First-principles data

Formula; Symmetry; System; Functional; Result; lab value
RhRbCs2Cl6; Fm-3m; [110], [001] shear strain component = +3%; HSE06 hybrid DFT; calculated E_g (direct) 3.507 eV; -
GaBaAs; P3m1; with the lattice vectors of BaGaSb; HSE06 hybrid DFT; calculated E_g (direct) 1.122 eV; -
Ca2C3; C2/m; -; HSE06 hybrid DFT; "calculated E_g (direct) 2.012 eV; hole effective mass m_h* harmonically averaged over directions 0.869 m₀"; -
wurtzite CdSe; P63mc; -; DFT-LDA; calculated E_g (direct) 0.420 eV; band gap = 1.74 eV (hexagonal)
RbLiZn3O4; Cm; -; MN12-L; calculated E_g (direct) 1.856 eV; -
Cs2Sn2Cl5I; Amm2; +1% biaxial strain in the (001) plane; mBEEF; calculated E_g (direct) 1.509 eV; -
Tl2SCl6; Immm; -; HISS; "calculated E_g (direct) 3.449 eV; G_VRH 7.80 GPa; isotropic Young's modulus in the Voigt–Reuss–Hill (VRH) scheme 20.05 GPa; Poisson's ratio (Voigt–Reuss–Hill average) 0.286; longitudinal wave speed c_L in a polycrystal 2.388 km/s; polycrystalline shear wave velocity 1.308 km/s"; -
PbCa3S4; P4/mmm; pressurized to 2 GPa; DD-RSH-CAM; calculated E_g (direct) 1.792 eV; -
Al7PSb6; I-4m2; -; PBEsol+D3; calculated E_g (direct) 0.835 eV; -
Al2CaB2O7; R32; -; HSE12s; calculated E_g (direct) 6.787 eV; -
PbSb2SnO6; R3; -; B1WC; calculated E_g (direct) 3.797 eV; -
ZnMgO2; P4/nmm; +3% [100] uniaxial strain, lateral dimensions fixed; r2SCAN meta-GGA; calculated E_g (direct) 3.432 eV; ZnMgO2 (alloy, P63mc): band gap = 4.5 eV (film)